Computed values

Calculations on O6 Sn1 Sr2 Ti1 (P4/mmm) with DFT (r2SCAN) yield a heat of formation of -2.98 eV/atom.
With DFT-LDA, we obtain for hexagonal BN a heat of formation of -1.53 eV/atom. Experimentally, it has a formation enthalpy of -250 kJ/mol (298 K, NIST-JANAF thermochemical tables).
With PW91, we obtain for ordered Hf0.5Zr0.5O2 (R-3m) (remark: doubtful: it includes the strain energy of another functional's geometry) a heat of formation of -3.53 eV/atom.
With DFT (PBE), we obtain for Hf1 O6 Sr2 Zr1 (Fm-3m) a heat of formation of -3.28 eV/atom.
Calculations on Fe3 Na4 Ni1 O8 (R-3m) with PBE+U yield a heat of formation of -1.69 eV/atom.
With MACE-MPA-0 (machine-learned potential), we obtain for Ge3CO8 (C2) a heat of formation of -1.56 eV/atom.
With DFT (PBE), we obtain for Ce2CoZrO6 (Fm-3m) a heat of formation of -2.59 eV/atom.
With DFT (PBEsol), we obtain for SrCuHfO4 (I4mm) a heat of formation of -2.48 eV/atom.
Calculations on HfSi5N8 (Pm) with DFT (PBE) (remark: doubtful: it includes the strain energy of another functional's geometry) yield a heat of formation of -1.15 eV/atom.
With PET-OMat-S (machine-learned potential), we obtain for CuAu-ordered In0.5Ga0.5Sb (P-4m2) a heat of formation of -0.11 eV/atom.
With DFT (r2SCAN), we obtain for O6 Pb1 Sn1 Sr2 (Fm-3m) a heat of formation of -2.16 eV/atom.
Calculations on ordered Hf0.5Ti0.5B (P2_1/m) with PET-OMat-S (machine-learned potential) yield a heat of formation of -0.75 eV/atom.